Lattice constant c: calculated and measured

### ZrIn2 (I41/amd)
| source | value | notes |
|---|---|---|
| measured | 27.236 Å | powder X-ray diffraction |
| measured | 27.23 Å | cell quoted from ICSD 640720 |
| DFT-r2SCAN | 27.36 Å | calculated |

### BaI2 (P-62m)
| source | value | notes |
|---|---|---|
| measured | 5.173 Å | anti-Fe2P type, powder, high-pressure form |
| DFT-PBEsol | 5.087 Å | calculated |
| r2SCAN+D3(BJ) | 5.162 Å | calculated |
| PBE+D3(BJ) | 5.117 Å | calculated |
| DFT-PBE | 5.253 Å | calculated |
| DFT-r2SCAN | 5.22 Å | calculated |

### calcite-type ScBO3 (R-3c)
| source | value | notes |
|---|---|---|
| measured | 15.3 Å | G0_1 type |
| measured | 15.321 Å | calcite type |
| DFT-PBE | 15.47 Å | calculated |
| DFT-r2SCAN | 15.3 Å | calculated |
| DFT-PBEsol | 15.22 Å | calculated |

### LuRu2Si2 (I4/mmm)
| source | value | notes |
|---|---|---|
| measured | 9.417 Å | diffraction |
| DFT-PBEsol | 9.398 Å | calculated |
| DFT-PBE | 9.479 Å | calculated |

### Ba5Bi3 (P63/mcm)
| source | value | notes |
|---|---|---|
| measured | 7.79 Å | Mn5Si3 type, X-ray diffraction |
| DFT-r2SCAN | 7.975 Å | calculated |
| DFT-PBEsol | 7.76 Å | calculated |

### CaCd2P2 (P-3m1)
| source | value | notes |
|---|---|---|
| measured | 7.031 Å | CaAl2Si2 type, X-ray diffraction |
| DFT-PBEsol | 6.93 Å | calculated |
| DFT-PBE | 7.062 Å | calculated |
| DFT-r2SCAN | 7.047 Å | calculated |

### BaCrF6 (R-3m)
| source | value | notes |
|---|---|---|
| measured | 7.137 Å | - |
| DFT-r2SCAN | 7.103 Å | calculated |

### K3Mn2F7 (I4/mmm)
| source | value | notes |
|---|---|---|
| measured | 21.66 Å | Sr3Ti2O7 type, X-ray powder diffraction |
| measured | 21.586 Å | Sr3Ti2O7 type |
| measured | 21.592 Å | Sr3Ti2O7 type, X-ray powder diffraction |
| PBE+U | 21.87 Å | calculated |

### Cu2Se (R-3m)
| source | value | notes |
|---|---|---|
| measured | 20.449 Å | α, hexagonal axes, structure disputed |
| DFT-PBEsol | 8.097 Å | calculated |

### ZnS (R3m)
| source | value | notes |
|---|---|---|
| measured | 28.08 Å | 9R, hexagonal axes |
| DFT (LDA) | 27.55 Å | calculated |

### Mg2Tl (P-62m)
| source | value | notes |
|---|---|---|
| measured | 3.68 Å | Fe2P type, powder, Guinier X-ray diffraction |
| DFT-r2SCAN | 3.631 Å | calculated |

### Eu2PdSi3 (P6/mmm)
| source | value | notes |
|---|---|---|
| measured | 4.359 Å | diffraction |
| PBE+U | 4.461 Å | calculated |

### 6H-CsMnF3
| source | value | notes |
|---|---|---|
| measured | 15.074 Å | hexagonal, 298 K, X-ray diffraction |
| measured | 15.13 Å | hexagonal BaTiO3 type (CsMnF3 I), powder, X-ray diffraction |
| PBE+U | 15.36 Å | calculated |

### rutile-type OsO2
| source | value | notes |
|---|---|---|
| measured | 3.184 Å | - |
| DFT (LDA) | 3.164 Å | calculated |
| LAK | 3.232 Å | calculated |
| HSE06+D3 | 3.162 Å | calculated |
| DFT-HSE06 | 3.171 Å | calculated |
| revTPSS | 3.211 Å | calculated |
| DFT-r2SCAN | 3.193 Å | calculated |
| PBE+D3 | 3.2 Å | calculated |
| DFT-PBE | 3.207 Å | calculated |

### IrGa3 (P42/mnm)
| source | value | notes |
|---|---|---|
| measured | 6.569 Å | powder XRD |
| measured | 6.568 Å | powder XRD |
| DFT-PBEsol | 6.607 Å | calculated |

### RbZn2BO3Br2 (R32)
| source | value | notes |
|---|---|---|
| measured | 29.2 Å | single crystal, 293 K, single-crystal X-ray diffraction |
| DFT-r2SCAN | 29.46 Å | calculated |
| DFT-HSE06 | 29.8 Å | calculated |